Computed values

At the BLYP level, α-MgH2 (P42/mnm) shows a cell volume per atom of 10.4 Å³/atom. Experimentally, it has a volume of 10.27 Å³/atom (diffraction).
According to rev-vdW-DF2, Ag2 O2 Pd1 (Immm) has a cell volume per atom of 13.7 Å³/atom. Experimentally, it has a volume of 13.56 Å³/atom (diffraction).
According to optB86b-vdW, PtCu3 (Pm-3m) has a cell volume per atom of 12.7 Å³/atom.
According to r2SCAN+rVV10, cubic Mg2Sn has a cell volume per atom of 25.5 Å³/atom. In experiments on it, the volume is 25.80 Å³/atom (diffraction).
According to B3LYP, pyrochlore Nd2Zr2O7 has a cell volume per atom of 14.2 Å³/atom. As measured, it has a volume of 13.86 Å³/atom (diffraction).
According to AM05, PbCu2O2 (C2/c) has a cell volume per atom of 14.8 Å³/atom. When it is measured, the volume is 15.08 Å³/atom (diffraction).
At the r²SCAN level, seligmannite PbCuAsS3 shows a cell volume per atom of 23.2 Å³/atom. In experiments on it, the volume is 22.44 Å³/atom (diffraction).
At the GGA-PBEsol level, MgCu2 (Fd-3m) shows a cell volume per atom of 14.0 Å³/atom. In the lab, MgCu2 (Fd-3m) shows a volume of 14.42 Å³/atom (diffraction).
According to r2SCAN+rVV10, hexagonal WC has a cell volume per atom of 10.4 Å³/atom. When WC (P-6m2) is measured, the volume is 10.38 Å³/atom (300 K, diffraction).
According to HSE, α-Li3N has a cell volume per atom of 10.8 Å³/atom. When Li3N (P6/mmm) is measured, the volume is 11.36 Å³/atom (diffraction).
According to PET-OMat (a learned potential that was trained on PBE), at its own relaxed structure and not DFT's, Fe2P-type Pd2Ge has a cell volume per atom of 15.4 Å³/atom.
At the PBE0 level, B2 Ba1 Cu1 O5 (C2) shows a cell volume per atom of 13.3 Å³/atom. Experiment gives it a volume of 13.04 Å³/atom (diffraction).
At the DFT-LDA level, Ga1 Nd1 O3 (Pnma) shows a cell volume per atom of 11.2 Å³/atom. In the lab, it shows a volume of 11.44 Å³/atom (diffraction).
According to r²SCAN, Ba1 Cu2 Ge1 S4 (P3121) has a cell volume per atom of 21.6 Å³/atom. Measurements on Ba1 Cu2 Ge1 S4 (P31) find a volume of 21.65 Å³/atom (diffraction).
At the r2SCAN+rVV10 level, Al1 Sb1 shows a cell volume per atom of 29.2 Å³/atom. In the lab, Al1 Sb1 (F-43m) shows a volume of 28.86 Å³/atom (diffraction).
At the r2SCANh level, cubic In2O3 shows a cell volume per atom of 13.0 Å³/atom. Experiment gives it a volume of 12.94 Å³/atom (diffraction).
At the r²SCAN level, alpha-PdSn2 shows a cell volume per atom of 21.9 Å³/atom. In experiments on PdSn2 (I41/acd), the volume is 21.37 Å³/atom (diffraction).
At the BEEF-vdW level, delafossite LaCuO2 shows a cell volume per atom of 18.7 Å³/atom. Experiment gives it a volume of 18.10 Å³/atom (diffraction).
According to MACE-MPA-0 (a learned potential that was trained on PBE), at its own relaxed structure and not DFT's, NbPt3 (P21/m) has a cell volume per atom of 16.0 Å³/atom. In the lab, it shows a volume of 15.35 Å³/atom (diffraction).
At the r2SCAN+U, at 300 K with vibrations level, Ni3 O8 V2 (Cmce) shows a cell volume per atom of 10.8 Å³/atom. In the lab, it shows a volume of 10.70 Å³/atom (diffraction).
According to PBE0, Mg4 Nb2 O9 (P-3c1) has a cell volume per atom of 10.7 Å³/atom. As measured, it has a volume of 10.79 Å³/atom (diffraction).
According to revPBE+D3, α-BeH2 (Ibam) has a cell volume per atom of 6.8 Å³/atom. As measured, BeH2 (Ibam) has a volume of 8.09 Å³/atom (diffraction).
At the r2SCAN+D3 level, half-Heusler HfNiSn (F-43m) shows a cell volume per atom of 18.5 Å³/atom. Experimentally, it has a volume of 18.76 Å³/atom (diffraction).
According to vdW-DF3-opt2, CsCl-type HoRh has a cell volume per atom of 19.2 Å³/atom. Measurements on HoRh (Pm-3m) find a volume of 19.26 Å³/atom (diffraction).